## Ba$_{2}$GaTaO$_{6}$ [Fm$\bar{3}$m, no. 225]
DFT (LDA) results
calculated band gap: 4.0 eV

## PdNi$_{3}$Ge$_{2}$Si$_{2}$ [Pm, no. 6]
DFT-r2SCAN results
energy of formation: -0.4 eV per atom

## ZnSn$_{3}$O$_{4}$ [P4mm, no. 99]
rVV10 results
volume: 18 Å³ per atom

## Ni$_{3}$CuAl$_{4}$ [R$\bar{3}$m, no. 166], under biaxial strain of +1% in the (0001) plane
DFT-r2SCAN results
density of states within about 0.2 eV of the Fermi level: 0.329 states/eV per atom

## HfNi$_{4}$Sn [F$\bar{4}$3m, no. 216]
PET-OMat-S (machine-learned potential) results
energy of formation: -0.4 eV per atom

## copper gallium sulfide [R$\bar{3}$m, no. 166], under biaxial strain of -1.5% in the (0001) plane
SevenNet-l3i5 (machine-learned potential) results
energy relative to the unstrained cell: 3.453 meV/atom
mean in-plane stress, positive in tension: -2.349 GPa

## ZrRuGe$_{2}$Si$_{2}$ [C2, no. 5]
MACE-MPA-0 (machine-learned potential) results
energy of formation: -0.3 eV per atom

## tantalum [Im$\bar{3}$m, no. 229]
DFT-r2SCAN results
volume: 18 Å³ per atom
experiment: volume 18.06 Å³/atom (diffraction)

## Ga3O4Cl [P4/mmm]
DFT-PBEsol results
energy of formation: -1.3 eV per atom

## Sr$_{2}$ZrRuO$_{6}$ [P4/mmm, no. 123]
DFT-PBEsol results
remark: not the ground state
energy of formation: -2.6 eV per atom

## rhombohedral Ni3Se2 [R32]
RPBE+SOC results
density of states within about 0.2 eV of the Fermi level: 0.411 states/eV per atom

## MgMnO3 [Pm-3m]
DFT-PBEsol results
largest spin moment on one atom: 2.548 μB
experiment: MgMnO3 (R-3): ordered moment 2.527 μB (for Mn, 3 K, powder neutron diffraction)

## HgPbSe$_{2}$ [P3m1, no. 156]
DFT-PBEsol results
hole mass (harmonic mean over directions): 0.514 m_e

## γ-copper iodide [F$\bar{4}$3m, no. 216], under biaxial strain of -1% in the (111) plane
DFT-PBE results
mean electron mass: 0.15 electron masses
experiment: unstrained CuI (F-43m): electron mass 0.33 m_e (from emission band temperature shift, exciton-electron collision emission)

## magnesium germanium nitride [P3m1, no. 156], ε_[0001] = -0.8%, uniaxial
r²SCAN+D3(BJ) results
energy relative to the unstrained cell: 0.697 meV/atom
uniaxial stress, positive in tension: -2.169 GPa

## Ta4NbC5 [R-3m], -3% uniaxial strain along [0001]
DFT-PBE results
volume: 11 Å³ per atom

## Cd$_{2}$STe [P3m1, no. 156]
DFT-PBEsol results
volume: 29 Å³ per atom

## RuCuAl$_{2}$ [P4/mmm, no. 123]
PET-OMat-S (machine-learned potential) results
volume: 13 Å³ per atom

## cubic niobium monocarbide
DFT-r2SCAN results
volume: 11 Å³ per atom
experiment: volume 11.16 Å³/atom (diffraction)

## La$_{2}$Sb [I4/mmm, no. 139]
DFT-r2SCAN results
density of states within about 0.2 eV of the Fermi level: 1.217 states/eV per atom
shear modulus (Hill average): 32.25 GPa
Young's modulus (Hill average): 80.75 GPa
elastic constant C11: 87.96 GPa
elastic constant C12: 33.10 GPa
elastic constant C13: 34.45 GPa

## Sn$_{3}$GeSi$_{2}$N$_{8}$ [Imm2, no. 44], under biaxial strain of -2.4% in the (010) plane
HSE06@PBE results
calculated band gap: 1.9 eV

## In6TeSSe4, two-dimensional (2D) nanosheet, +1.6% in-plane uniaxial strain perpendicular to the shortest lattice vector
DFT-r2SCAN results
transverse strain in the plane: -0.425 %

## YH3 [Fm-3m]
DFT-PBEsol results
volume: 8 Å³ per atom
experiment: YH3 (P-3c1): volume 9.57 Å³/atom (diffraction)

## cubic perovskite BTO
DFT-PBE results
volume: 13 Å³ per atom
experiment: volume 13.61 Å³/atom (diffraction)